Formula	Space group	Case	Method	Remark	Calculated minimum direct band gap [eV]	lab value
MoWS4	Pmma	nanosheet, 2 layers thick	WC	-	1.646	bulk MoWS4 (alloy, P63/mmc): smallest direct gap 1.92 eV (80 K, reflectance)
GeBi2Te4	R-3m	nanosheet, 2 layers thick	rev-vdW-DF2	-	0.618	bulk GeBi2Te4 (R-3m): band gap 0.2 eV
Cu2S	-	slab model of the (001) surface, ca. 8 Å thick, outermost copper exchanged for lithium	HSE06	-	1.588	-
α-AlLiO2	-	-	PBE+D3(BJ)	-	6.250	-
monoclinic NbAlO4 (1 0 0) surface	-	slab thickness = 17.5 Å	PBE0@PBE	-	6.001	-
rock-salt LiCl	-	-	r2SCAN	-	7.290	band gap 9.5 eV (rock-salt, approximate)
Si5C3 (0 1 0) surface	Cm	slab thickness = 8.0 Å	r2SCAN	doubtful: the gap is so narrow that the bands may be crossed or inverted	0.174	-
WN2	P-6m2	-	PBEsol	-	1.412	-